Calculated properties

We ran r2SCAN meta-GGA on V2MoNi (No. 123) (at 1.5 GPa) and found that its lattice constant a is 4.101 Å, its unit-cell parameter c is 3.098 Å, its mass per unit volume is 8.177 g/cc, its mean nearest-neighbour distance is 2.570 Å, its smallest first-neighbour distance of vanadium is 2.570 Å and its longest V–neighbour distance in the first coordination sphere is 3.098 Å.

When Hf2TiSiO8 (No. 35) (-1% biaxial strain in the (001) plane) is calculated with DFT (PBEsol), the lattice constant a is 6.414 Å, the b is 6.465 Å, the unit-cell parameter c is 6.083 Å, the mass per unit volume is 7.384 g/cc, the mean nearest-neighbour distance is 1.883 Å and the smallest first-neighbour distance of oxygen is 1.794 Å.

We ran DFT (PBEsol) on CrFe2Ni5 (No. 139) (-2% biaxial strain in the (001) plane) (remark: doubtful) and found that its lattice constant a is 4.826 Å, its unit-cell parameter c is 7.228 Å, its mass per unit volume is 9.017 g/cc, its mean nearest-neighbour distance is 2.413 Å, its smallest first-neighbour distance of iron is 2.413 Å and its longest Fe–neighbour distance in the first coordination sphere is 2.485 Å.

Measurements on unstrained URh2Si2 (I4/mmm) find a = 4.01, c = 10.01 Å (diffraction). When URh2Si2 (I4/mmm) (+2.4% biaxial strain in the (110) plane) is calculated with DFT (PBEsol), the lattice constant a is 3.991 Å, the unit-cell parameter c is 10.25 Å, the mass per unit volume is 10.17 g/cc, the mean nearest-neighbour distance is 2.535 Å, the smallest first-neighbour distance of silicon is 2.413 Å and the longest Si–neighbour distance in the first coordination sphere is 2.414 Å.

Experiment gives Zn2V2O7 (alpha, monoclinic, C2/c) a = 7.428, b = 8.329, c = 10.089 Å (300 K, powder XRD, on the paper's own axes). When alpha-zinc pyrovanadate (No. 15) (at 1.5 GPa) is calculated with r2SCAN meta-GGA, the lattice constant a is 7.265 Å, the b is 8.265 Å, the unit-cell parameter c is 10.10 Å, the mass per unit volume is 4.061 g/cc, the mean nearest-neighbour distance is 1.743 Å and the smallest first-neighbour distance of vanadium is 1.668 Å.

We ran HSE06 hybrid DFT on In3GaAl3P7 (R3m) (+1% biaxial strain in the (0001) plane) and found that its lattice constant a is 4.034 Å, its unit-cell parameter c is 68.31 Å, its mass per unit volume is 3.684 g/cc, its mean nearest-neighbour distance is 2.415 Å, its smallest first-neighbour distance of phosphorus is 2.356 Å and its longest P–neighbour distance in the first coordination sphere is 2.558 Å.

We ran r2SCAN+D3(BJ) on HSbS2 (No. 12) and found that its lattice constant a is 14.55 Å, its b is 3.891 Å, its unit-cell parameter c is 5.928 Å, its mass per unit volume is 3.720 g/cc, its mean nearest-neighbour distance is 1.887 Å and its β (conventional cell) is 95.96 degrees.

We ran r2SCAN meta-GGA on Ge2HgS2Te (No. 164) (at 4.5 GPa) and found that its lattice constant a is 3.931 Å, its unit-cell parameter c is 9.415 Å, its mass per unit volume is 7.085 g/cc, its mean nearest-neighbour distance is 2.707 Å, its smallest first-neighbour distance of sulfur is 2.651 Å and its longest S–neighbour distance in the first coordination sphere is 2.758 Å.

When Ca3LaSe4 (No. 65) (-0.75% uniaxial strain along [010]) is calculated with r2SCAN meta-GGA, the lattice constant a is 8.491 Å, the b is 11.88 Å, the unit-cell parameter c is 4.219 Å, the mass per unit volume is 4.486 g/cc, the mean nearest-neighbour distance is 2.958 Å and the smallest first-neighbour distance of lanthanum is 3.005 Å.

When Ti3IrNi3Si5 (No. 160) (-1% biaxial strain in the (0001) plane) is calculated with r2SCAN meta-GGA, the lattice constant a is 3.856 Å, the unit-cell parameter c is 40.72 Å, the mass per unit volume is 6.199 g/cc, the mean nearest-neighbour distance is 2.366 Å, the smallest first-neighbour distance of silicon is 2.298 Å and the longest Si–neighbour distance in the first coordination sphere is 3.017 Å.

We ran r2SCAN meta-GGA on ordered InP0.5As0.5 (No. 6) and found that its lattice constant a is 7.355 Å, its b is 4.248 Å, its unit-cell parameter c is 10.39 Å, its mass per unit volume is 5.147 g/cc, its mean nearest-neighbour distance is 2.580 Å and its β (conventional cell) is 90.04 degrees.

When Ga2Al4As3Sb3 (No. 156) is calculated with r2SCAN meta-GGA, the lattice constant a is 4.196 Å, the unit-cell parameter c is 20.56 Å, the mass per unit volume is 4.435 g/cc and the mean nearest-neighbour distance is 2.530 Å.